Simulation summary

We ran PET-OMat-S (machine-learned potential) on rhombohedral Ru₄Ir₃ in R-3m, no. 166 and found that its bulk elastic modulus is 313 GPa.
When Hf5CN4 in C2/m (-0.5% uniaxial strain along [010]) is calculated with PET-MAD-S 1.6 (machine-learned potential), the V/N is 11.8 Å^3/atom.
We ran WC on Pd5In3 in Pbam and found that its theoretical E_gap is 0.00 eV.
When rhombohedral GeBiTe₂ in R-3m, no. 166 (P2/m atomic arrangement with 50% mixed pairs) is calculated with GGA-PBEsol, the V/N is 28.4 Å^3/atom.
When tetragonal Au₃Ag₃Sn₂ in P4mm, no. 99 (10 GPa) is calculated with r²SCAN, the V/N is 17.7 Å^3/atom.
When rock salt silver monochloride (+1% (001) biaxial strain) is calculated with PET-OMat-S (machine-learned potential), the V/N is 22.1 Å^3/atom. As measured, unstrained AgCl (Fm-3m) has a volume of 21.33 Å³/atom (diffraction).
When monoclinic CoAuNi₂Ge₄ in Pm, no. 6 is calculated with GGA-PBEsol, the electronic DOS in a window of about ±0.2 eV centered on the Fermi energy is 0.339 states/eV per atom.
We ran LDA on monoclinic In₂GaBSb₄ in Pm, no. 6 and found that its electronic DOS in a window of about ±0.2 eV centered on the Fermi energy is 0.054 states/eV per atom.
When rhombohedral MoTi₃Ge₄ in R3, no. 146 is calculated with RPBE, the theoretical E_gap is 0.00 eV.
We ran GGA-PBEsol on rock salt yttrium monoantimonide in Fm-3m, no. 225 and found that its electronic DOS in a window of about ±0.2 eV centered on the Fermi energy is 0.148 states/eV per atom, its Voigt–Reuss–Hill shear modulus is 36.93 GPa, its aggregate Young's modulus Y (VRH) is 93.33 GPa, its elastic modulus C11 is 163.2 GPa, its elastic modulus C12 is 17.16 GPa and its elastic modulus C44 is 22.52 GPa.
We ran GGA-PBE on cubic SrCaScGeO₆ in F-43m, no. 216 and found that its theoretical E_gap is 0.00 eV.
We ran GGA-PBEsol on monoclinic Ta₃WC₂N₂ in Cm, no. 8 (remark: doubtful: it includes the strain energy of another functional's geometry) and found that its formation energy from the elements is -0.77 eV/atom.
We ran r2SCAN+rVV10 on tetragonal Li₂MnCoP₂ in P-4m2, no. 115 and found that its elastic modulus C33 is 123.4 GPa, its elastic modulus C44 is 37.72 GPa, its Poisson's ratio (Hill) is 0.239, its longitudinal sound velocity vl (polycrystalline) is 6.292 km s⁻¹, its polycrystalline shear wave velocity is 3.684 km s⁻¹ and its Debye temperature (elastic) is 515.3 K.
We ran HSE06@PBE on trigonal MoSeTe in P3m1, no. 156 (remark: doubtful: the step to a band edge, which was taken from another method's bands, may not hold here) and found that its theoretical minimum vertical band gap is 0.819 eV.
When tetragonal Ba₃HfSn₂O₉ in P4/mmm, no. 123 is calculated with SevenNet-0+D3(BJ) (machine-learned potential), the lowest zone-center optical phonon frequency (negative if imaginary) is 71.67 1/cm.
When tetragonal Sb₂Sr₂CaCu₂O₈ in I4/mmm, no. 139 is calculated with LDA, the formation energy from the elements is -2.08 eV/atom.
We ran GGA-PBE on rhombohedral ordered Ge₀.₂Si₀.₈C in R3m, no. 160 and found that its hole eff. mass (directional harmonic avg.) is 0.584 mₑ.
We ran PET-OMAD-S (machine-learned potential) on rhombohedral WSn₃S₈ in R-3m, no. 166 (-2.4% (0001) biaxial strain) and found that its ΔE vs. the undeformed cell is 5.880 meV/atom and its mean in-plane stress (negative in compression) is -1.837 GPa.
We ran GGA-PBE on cubic Zr₄Co₇Ge₆ in Im-3m, no. 229 (+1.5% [001] uniaxial strain) and found that its V/N is 14.5 Å^3/atom.
When monoclinic HfSi₅N₈ in Pm, no. 6 is calculated with r²SCAN, the theoretical E_gap is 3.45 eV.
When monoclinic ordered In₀.₂₅Al₀.₇₅P₀.₅As₀.₅ in Pm, no. 6 is calculated with GGA-PBE (remark: doubtful), the orientationally averaged electronic relative permittivity εr,∞ is 9.730 and the direction-averaged n(0) is 3.119.
We ran PW91 on orthorhombic ordered Zr₀.₅Hf₀.₅TaN₂ in Cmmm, no. 65 (3 GPa) and found that its V/N is 11.3 Å^3/atom.
We ran MACE-MPA-0 (machine-learned potential) on tetragonal KBiPb₂O₆ in I-42m, no. 121 and found that its V/N is 15.3 Å^3/atom.
We ran GGA-PBEsol on tetragonal NaBi in P4/mmm, no. 123 and found that its V/N is 28.0 Å^3/atom.